Calculated properties

Task: estimate the DFT (r2SCAN) result for Na6Ge2O7 (C2) (element: Na).
Answer: binding energy of the most easily removed Na atom 3.78 eV, Na extraction potential at the weakest-binding occupied site 3.78 V, partial atomic volume of the most easily extracted sodium atom -4.6 Å³ and M_tot(cell with one Na atom removed) − M_tot(pristine cell) 1 μ_B

Q: What does a Pourbaix diagram (r²SCAN+rVV10, with tabulated energies of ions and oxides) give for HgAgTlTeSe (Cmc2₁)?
A: The peak proportion of atoms other than oxygen and hydrogen passing into solution or the gas phase in the −0.7 to 0.7 V window at pH 7 is 60 %, the volume ratio of oxygen-containing solid products to the parent phase at its least stable potential between −0.7 and 0.7 V at pH 7 is 0.0 and the maximum Pourbaix decomposition energy at pH 7 from −0.7 to 0.7 V is 0.39 eV atom⁻¹.

Task: estimate the r²SCAN+D4 result for GeH₄ (I4₁/a).
Answer: average volume per atom 14.5 Å^3/atom

Task: estimate the DFT (r2SCAN) result for cubic perovskite MgRbF₃.
Answer: ρ 4.14 g/cm³, decomposition energy ΔE_d (compound minus competing phases) -17 meV per atom and E_coh 4.56 eV atom⁻¹

Q: What does DFT (r2SCAN) give for HfLi₂N₂ (P3̄m1)?
A: The theoretical band gap E_g is 2.27 eV.

Q: What does DFT (r2SCAN) give for IrB (P63/mmc)?
A: The ρ is 16.19 g/cm³, the decomposition energy ΔE_d (compound minus competing phases) is 36 meV per atom, the E_coh is 6.88 eV atom⁻¹ and the DOS at E_F is 0.14 per eV per atom.

Task: estimate the DFT (r2SCAN) result for MnNi4In (F-43m).
Answer: formation energy -0.13 eV atom⁻¹

Q: What does DFT (r2SCAN) give for LaCuAl3 (I4mm)?
A: The average volume per atom is 19.6 Å^3/atom.

Q: What does DFT-PBE give for Ca₄OCl₆ (R3m)?
A: The theoretical band gap E_g is 4.12 eV.

Q: What does rev-vdW-DF2 give for SnP2Se3S3 (R3)?
A: The average volume per atom is 24.4 Å^3/atom.

Q: What does DFT-PBEsol give for SmLiO₂ (Pnma)?
A: The ρ is 6.73 g/cm³.
As measured, SmLiO2 (δ, P21/c) has a density of 6.64 g/cm³ (powder, from unit cell).

Q: What does r²SCAN+U give for FeCs₂F₅ (P4/mmm)?
A: The average volume per atom is 21.9 Å^3/atom.

Q: What does hybrid DFT (HSE06) give for InKS₂ (P4₁2₁2)?
A: The theoretical minimum direct band gap is 3.06 eV.

Q: What does r²SCAN+U give for CrAu₂KF₆ (P3̄1m)?
A: The formation energy is -1.90 eV atom⁻¹.

Task: estimate the r²SCAN+rVV10 result for Hf₂SrO₄F₂ (Immm).
Answer: net magnetization 0.00 μ_B/atom

Task: estimate the DFT (r2SCAN) result for CeNCl (P4/nmm).
Answer: ρ 5.78 g/cm³ and E_coh 5.51 eV atom⁻¹